Simulation summary

According to HSE12s, Ti₄AlN₃ MAX phase (+3% biaxial strain parallel to (101̄0)) has a total energy per atom referenced to zero strain of 27.14 meV per atom and an avg. in-plane stress (+ = tension) of 12.80 GPa.

According to rev-vdW-DF2, CrFeSe₂F₂ (space group Pm, No. 6) has an average volume per atom of 16.6 Å^3/atom.

At the HSE06 level, monoclinic Cu2GeS3 (space group Cc) (+3.38% shear strain between [001] and [010]) shows a theoretical band gap of 1.42 eV. As measured, unstrained Cu2GeS3 (Cc) has a band gap of 1.59 eV (exciton photoluminescence).

At the PBEsol level, cobalt metaphosphate (space group P3̄1m, No. 162) (in the CoAs₂O₆ lattice) shows an elastic tensor component C44 of 39.40 GPa, a maximum local spin moment of 2.646 μ_B, a polycrystalline Poisson's ratio ν (Hill average) of 0.225, a longitudinal wave speed cL in a polycrystal of 6.728 km s⁻¹, an aggregate shear-wave velocity VS of 4.008 km s⁻¹ and a θD from the mean sound velocity of 616.0 K.